DFT results

| crystal | space group | case | functional | remark | calculated bandgap [eV] | experiment |
|---|---|---|---|---|---|---|
| GeP2O6F2 | P-3 | on the lattice of SnP2O6F2 | HSE06+D3(BJ) | - | 6.72 | - |
| BaSrCdLaTe4 | Imma | ordering with Imma symmetry, 100% of pairs unlike | r2SCAN+SOC | - | 0.00 | - |
| yttrium gallium bromide (YGaBr6) | Fm-3m | - | DFT-HSE06 | - | 1.99 | - |
| Ca3Hg2AsP3 | Cm | - | WC | - | 0.00 | - |
| TaCoNiGa | F-43m | - | v2-sregTM | - | 0.00 | - |
| yttrium scandium indium nitride (Y3Sc2In2N7) | I4/mmm | - | LAK | - | 0.96 | - |
| Mg2Hg3SSe4 | R3m | - | DFT-HSE06 | - | 0.77 | - |
| Ti2PBi | P63/mmc | - | DFT (LDA) | - | 0.00 | - |
| Ga3PAs2 | P-3m1 | in the In3PAs2 lattice | DFT-HSE06 | - | 0.00 | - |
| magnetite (Fe3O4) | Fd-3m | +3% shear strain between [110] and [001] | DFT-PBEsol | - | 0.00 | - |
| Cd4SSe2Te | Amm2 | - | DFT-HSE06 | - | 1.07 | - |
| barium magnesium lead oxide (Ba6MgPbO2) | Fm-3m | under biaxial strain of +2% in the (001) plane, other dimensions fixed | MS0 | - | 0.00 | - |
| rhodium boride (Rh2B) | Pnnm | pressure: 4 GPa | optPBE-vdW | - | 0.00 | - |
| MgTiCdGa intermetallic | Pmmm | (010) plane strained biaxially by -1.5% | PBEsol+DMFT | - | 0.00 | - |
| MgPt4Ni2Pd2 intermetallic | Imm2 | - | DFT-HSE06 | - | 0.00 | - |
| Zr3TiBi4 intermetallic | P3m1 | - | DFT-HSE06 | - | 0.00 | - |
| Re3TiS4Te4 | R3m | - | MS0 | - | 0.00 | - |
| C6H14N4O4S2 | P-1 | - | RS-DDH | - | 5.35 | - |
| InTi4NiSe8 | F-43m | on the lattice of InCr4NiSe8 | DFT (LDA) | - | 0.00 | - |
| wurtzite ZnTe | - | - | GLLB-SC | - | 1.90 | ZnTe (P63mc): band gap = 2.3 eV (nanostructure, micro-photoluminescence of single nanowires at room temperature) |
| Cu2AuSn intermetallic | R3m | pressure: 2.5 GPa | optB88-vdW | - | 0.00 | - |
| GeSi13 | Cm | [010] axis strained uniaxially by -1.6% | GFN1-xTB (tight binding) | - | 0.28 | - |
| C5H4Cl2OS2 | C2/c | in the C5H4Br2OS2 lattice | DFT (LDA) | - | 3.08 | - |
| C4H4N8 | P21/c | pressure: 6 GPa | HISS | - | 3.44 | - |
| tetradymite-type Bi2Se2Te | - | [0001] axis strained uniaxially by +2.4% | HSEsol | - | 1.39 | unstrained Bi2Se2Te (alloy, R-3m): band gap = 0.25 eV (ARPES at 10-80 K) |
| CaNaAuGeS4 | C2 | in the CaAgAuGeS4 lattice | DFT-HSE06 | - | 2.28 | - |
| VNbFe4 | F-43m | on the lattice of VReFe4 | rMS-RPBEl | doubtful | 0.00 | - |
| LaYScAlO6 | R3 | - | DFT-HSE06 | - | 5.96 | - |
| WOBr4 | I4 | - | DFT-HSE06 | - | 1.80 | - |
| MgIrRhAl intermetallic | F-43m | (001) plane strained biaxially by +1% | optB88-vdW | - | 0.00 | - |
| francium bismuth antimonide (Fr9Bi2Sb) | Immm | (010) plane strained biaxially by -2.25% | HISS+SOC | - | 0.00 | - |
| Hf4TeSe3 | C2 | +1.6% biaxial strain in the (010) plane | rSCAN | - | 0.00 | - |